Computed values

When sphalerite zinc monoselenide (+3% strain applied along the [001] axis) is calculated with DFT-PBEsol, the calculated band gap is 1.15 eV. Experimentally, unstrained ZnSe (sphalerite, F-43m) has a band gap of 2.58 eV (at Γ).
We ran DFT-PBEsol on InGa3AlN5 in Imm2, no. 44 and found that its calculated band gap is 1.23 eV.
We ran HSEsol on titanium trisulphide (TiS3) in Cmcm, no. 63 and found that its calculated band gap is 0.94 eV. Measurements on TiS3 (P21/m) find an optical gap of 1.07 eV (at an unstated temperature, from the photocurrent's spectrum, on interconnected ribbons).
We ran DFT-HSE06 on InAl2P3 in P3m1 and found that its calculated band gap is 1.97 eV.
When Sr2PtZn in R3m is calculated with DFT-PBEsol, the calculated band gap is 0.00 eV.
We ran DFT-HSE06 on BaCN2 in C2/m and found that its calculated band gap is 4.09 eV.
We ran DFT (LDA) on Cu2HgSiSe4 in I-42m, no. 121 and found that its calculated band gap is 0.00 eV.
We ran HSE06+D3 on gamma′-gallium monoselenide and found that its calculated band gap is 1.76 eV. Measurements on GaSe (layered) find a band gap of 2.05 eV.